Simulation summary

Calculations on GePbSi4Sn6 in C222 with PET-OMat-S (machine-learned potential) yield a B_0 of 45 GPa.
Calculations on a (100) film of Zr2Co2Sn (about 11 Å thick (on the ordered crystal's own axes)) with DFT (PBEsol) yield a cell parameter a of 3.268 Å, a unit-cell parameter b of 7.081 Å, a mean nearest-neighbor separation of 2.575 Å and a z_max − z_min of the atomic positions of 9.105 Å.
With DFT (PBEsol), we obtain for Sn-site As (As(Sn)) in LaMgSn in P6_3/mmc (1 out of 12) an electronic density of states near the Fermi level (within about 0.4 eV) of 0.395 states/eV per atom.
With DFT (PBEsol), we obtain for neutral interstitial N (N(i)) in Sb2Ti6V in P-62m (27-atom host supercell) an electronic density of states near the Fermi level (within about 0.4 eV) of 0.976 states/eV per atom.
With optB88-vdW, we obtain for LaLi2NaP2(11-20) in P-3m1 (4.3 Å slab) (remark: doubtful: it includes the strain energy of another functional's geometry) a surface energy γ of 0.9 J m⁻².
In the lab, GeTe (Fm-3m) shows a volume of 27.27 Å³/atom (diffraction). Calculations on germanium monotelluride in Pnma with rev-vdW-DF2 yield a volume of 27 Å³ per atom.
With HSE06 hybrid DFT, we obtain for Zr-site Bi (Bi(Zr)) in HfMg2N4Zr in P2/m (1 out of 4) a calculated largest gap near E_F of 0.779 eV and a calculated E_LUMO − E_HOMO of 0.000 eV.
Calculations on Ti-site Li (Li(Ti)) in ramsdellite-type titania (1 out of 8) with r²SCAN+rVV10 yield a net magnetic moment of the simulation cell (spin only) of 3 μB and a maximum atom-resolved spin moment of 1.014 μB.
Experimentally, undoped Zn2Mo3O8 (polar hexagonal A2Mo3O8 (kamiokite type), P63mc) has a band gap of 1.75 eV (single crystal, optical transmittance). Calculations on Pb substituting for Zn (6-fold site) in Zn2Mo3O8 in P63mc (1 in 4) with r²SCAN0 (remark: doubtful: this method may have relaxed the cell to another structure than the given one) yield a calculated largest gap near E_F of 2.607 eV and a calculated E_LUMO − E_HOMO of 2.607 eV.
Calculations on the neutral Tl vacancy (V(Tl)) in AgCl6PdTl2 in Fm-3m (40-atom host supercell) with r2SCAN meta-GGA yield an average outward relaxation of the first-neighbor shell around the defect of 0.088 Å and a displacement d_max of the most displaced host atom of 0.094 Å.
With HSE06 hybrid DFT, we obtain for the (001) surface of SrAg2Te2 in C2/c (6.8 Å film) a calculated direct gap E_g,dir of 1.689 eV.
Calculations on Fe5ScTa4(110) in P4/mmm (8.6 Å slab) with r2SCAN meta-GGA yield a net magnetization of 0.5 Bohr magnetons per atom.